Computed values

CuIn5S8 (space group F-43m)
functional: HSEsol
theoretical Eg^dir: 1.28 eV
crystal density: 4.95 g cm⁻³
energy relative to competing phases: -7 meV atom⁻¹
observed: Cu0.5In2.5S4 (alloy, spinel, Fd-3m): density = 4.85 g/cm³ (X-ray density); CuIn5S8 (alloy, Fd-3m): smallest direct gap = 1.62 eV (300 K, photoresponse edge of a surface barrier)

Mn2Pd7Sn3 (space group I4/mmm)
functional: r2SCAN
net magnetization: 0.76 μ_B/atom

KZnAs (space group P-6m2)
functional: r2SCAN+rVV10
cell volume per atom: 25.9 A^3/atom
observed: KZnAs (P63/mmc): volume = 26.43 Å³/atom (diffraction)

Fe2Co2Ge (space group R-3m)
functional: Meep, on r2SCAN
wire grid polarizer contrast ratio at 248 nm: 25.5 dB
248 nm transmittance as a wire-grid polarizer: 44 %

K4(C4H4O6)2·H2O (space group C2)
functional: r2SCAN+rVV10
heat of formation: -1.15 eV per atom

Li2CdSnS4 (space group Pmn21)
functional: r2SCAN
crystal density: 3.39 g cm⁻³
energy relative to competing phases: -11 meV atom⁻¹
cohesive energy (E_coh): 3.43 eV per atom

W7MoSe16 (space group P-6m2)
functional: derived from AMSET without the carriers' screening of phonons (r2SCAN's bands fitted to HSE06's, with spin-orbit coupling), and from the phonons' Boltzmann equation (r2SCAN+rVV10)
peak p-type ZT at 300 K with the calculated lattice thermal conductivity: 0.0306

CdSiN2 (space group Pna21), reaction: release_N2
functional: the RPA on a reaction (on r2SCAN's orbitals)
RPA N2 release energy: -0.40 eV per molecule

Zn2SnSiN4 (space group Pmn21)
functional: Boltzmann equation in the hybrid HSE06
relative coherence contribution to the lattice thermal conductivity at 300 K (BTE, HSE06): 0.38 %
lattice thermal conductivity anisotropy ratio κ_max/κ_min at 300 K (BTE, HSE06): 1.25
κL along the lowest-κL direction (HSE06, 300 K): 34.6 W/m·K
average fractional linewidth Γ/ω at T = 300 K from the HSE06 phonon BTE: 0.68 %
HSE06-BTE ⟨κl⟩ at 300 K: 39.92 W/m·K

Fe5Sn2B(110) surface (space group I4/mcm)
functional: r2SCAN
remark: perhaps lowered by a distortion
specific surface energy: 1.00 J m⁻²

AlW3O8 (space group P-1)
functional: r2SCAN+U
heat of formation: -2.28 eV per atom

LuV2O6 (space group P-1)
functional: r2SCAN+U, with HSE06's ε∞
highest optical phonon frequency for q → 0 including the nonanalytic term: 947 cm⁻¹
largest principal refractive index: 2.28